r2SCAN run on rock-salt RbI (Fm-3m, cubic) finished: E_form = -1.73 eV atom⁻¹; vs experiment: formation enthalpy = -330 kJ/mol (298 K, thermochemical table)
ab initio molecular dynamics (r²SCAN, at a learned potential's melting point) run on Zn7Hf6 (R-3m, rhombohedral) finished: melt density from ab initio molecular dynamics at the calculated melting temperature = 10.17 g/cm3, atom-averaged self-diffusivity of the melt at the predicted melting point from first-principles molecular dynamics = 0.7 10⁻⁵ cm²/s, electronic DOS at EF of the melt from ab initio molecular dynamics at the calculated melting temperature = 0.70 per eV and atom
r2SCAN run on AlBa3F9 (Pnma, orthorhombic), (102) facet finished: surface formation energy = 0.52 J m⁻²
AFQMC on cohesion (with the RPA's size correction) run on AlGaSb2 (R3m, rhombohedral) finished: E_coh (AFQMC) = 3.31 eV atom⁻¹, relative correlation contribution to the cohesive energy = 50 %
r²SCAN+U run on VSnO4 (I41md, tetragonal) finished: calculated smallest direct gap = 1.24 eV
PBEsol+DMFT at 600 K with a fixed double counting, paramagnetic run on TiPt5Be4 (P4/mmm) finished: PM-state E_gap (DMFT) = 0.0 eV, m*/m_band (DMFT) = 1.15, electronic specific heat coefficient γ per formula unit from dynamical mean-field theory = 8.9 mJ/(mol K²), DMFT instantaneous local magnetic moment = 1.621 μB, local magnetic moment at long times in dynamical mean-field theory = 0.24 μB
r²SCAN+rVV10 run on SbTeBr (Pnma, orthorhombic) finished: E_form = -0.38 eV atom⁻¹
r2SCAN run on HfTe (P-6m2, hexagonal) finished: E_form = -0.77 eV atom⁻¹
r2SCAN run on Mg7Ca6H26 (C2/m, monoclinic) finished: E_form = -0.43 eV atom⁻¹
r2SCAN run on Ga2Ag2Se3S (C2, monoclinic), (110) facet finished: surface formation energy = 0.37 J m⁻²
PBEsol run on Sn6V6Y (P6/mmm, hexagonal) finished: V/N = 18.0 Å^3/atom
HSE06 run on NaSi (C2/c) finished: calculated energy band gap = 1.64 eV
r2SCAN run on Fe7Mn6 (R-3m, rhombohedral), (02-21) facet finished: surface formation energy = 2.17 J m⁻²
r²SCAN+U+rVV10 run on Sr3Fe2O5Br2 (I4/mmm) finished: shear modulus G = 38 GPa, Young modulus = 94 GPa
r2SCAN run on EuMg2H6 (P4/mmm) (remark: the magnetic order is undecided) finished: maximum local moment m_max = 6.69 μB, saturation magnetization = 0.74 T, abs(P(EF)) = 100 %, energy by which FM order is favored over the best competing order = 0.0 meV per magnetic atom
r2SCAN run on Ba4B2ON4 (Cmce, orthorhombic) finished: V/N = 19.2 Å^3/atom; vs experiment: volume = 19.11 Å³/atom (diffraction)
r2SCAN run on RhSbAs (P21/c, monoclinic), (100) facet finished: surface formation energy = 1.07 J m⁻²
r2SCAN run on alpha-MgCl2 (R-3m) finished: net spin moment = 0.00 Bohr magnetons per atom
r2SCAN run on Li2FeTi3O8 (R3m), (01-12) surface finished: surface formation energy = 0.84 J m⁻²
r²SCAN+rVV10 run on PmTl3S3 (P21/m, monoclinic) finished: E_form = -1.15 eV atom⁻¹
diffusion Monte Carlo on cohesion (with LDA's fixed nodes, against r²SCAN) run on c-Zr3N4 (I-43d, cubic) finished: change in cohesive energy on going from DFT to diffusion QMC = 0.13 eV atom⁻¹
r2SCAN run on Ga4Ti2Ho (I4/mmm, tetragonal), ISPIN = 1 finished: bulk modulus B = 107 GPa
r2SCAN run on Mn2ThGe2 (I4/mmm, tetragonal) finished: net spin moment = 0.00 Bohr magnetons per atom
r2SCAN run on WOsB4 (P-6m2) finished: V/N = 9.2 Å^3/atom
r2SCAN run on CuPd3Mg4 (R-3m, rhombohedral) finished: calculated density = 6.37 g/cm3, E_hull (compound itself excluded from the hull) = 20 meV per atom, energy of cohesion = 3.43 eV atom⁻¹, density of states at the Fermi energy = 0.33 per eV per atom
r2SCAN run on SnMoV2H (Ama2, orthorhombic) finished: V/N = 12.8 Å^3/atom
HSE06 run on Ba2MgMoO6 (Fm-3m) finished: B (HSE06) = 133 GPa, elastic shear modulus μ at the HSE06 level = 80 GPa, E (HSE06) = 200 GPa
a fit to the RPA's screening (on r²SCAN's bands) run on ZnBeGe2As4 (I-4, tetragonal) finished: range-separation parameter = 1.21 Å⁻¹
r2SCAN run on L21 FeCo2Ge, (211) facet finished: vacuum work function = 4.28 eV
OFR2 run on FeCo3Ga4 (Im-3m) finished: net spin moment = 0.03 Bohr magnetons per atom
r2SCAN run on Co2GeP (Pmn21, orthorhombic) finished: V/N = 12.0 Å^3/atom
r2SCAN run on AlCo4Fe (P3m1, trigonal), (0001) facet finished: surface formation energy = 2.44 J m⁻²